[DFT-HSE06] Ge3Ga2Te6 (R-3m): calculated band gap = 0.0 eV
[DFT-PBEsol] Pd5Ag2Cu2Sn3 (Imm2): calculated band gap = 0.0 eV
[evGW@r²SCAN] Mg2CdZnS4 (P3m1), biaxial ε∥ = +2.4%, (0001) plane: calculated band gap = 3.7 eV
[HSE06+D3] γ-gallium selenide (R3m): calculated band gap = 1.9 eV; vs experimental value: band gap = 2.1 eV (Photoluminescence)
[r²SCAN0] InGaAl6P8 (Cm): calculated band gap = 3.2 eV
[PBE0] Cu2CdIn2Se5 (Cm), +1.6% biaxial strain in the (001) plane: calculated band gap = 1.2 eV
[DFT (LDA)] GaBN2 (Aem2), 4 GPa: calculated band gap = 2.2 eV
[HSEsol] Mn3Co2PtNi2 (Fmm2), biaxial ε∥ = +2.4%, (001) plane: calculated band gap = 0.0 eV
[DFT-HSE06] MgBeCd4S6 (Cm): calculated band gap = 2.9 eV
[HSEsol] MgPt4PdSb (P4/mmm): calculated band gap = 0.0 eV
[WC] MgAu5Zn2 (I4/mmm), keeping the MgAu5Ag2 lattice: calculated band gap = 0.0 eV
[DFT-PBEsol] KSnTe2 (I4/mcm): calculated band gap = 0.0 eV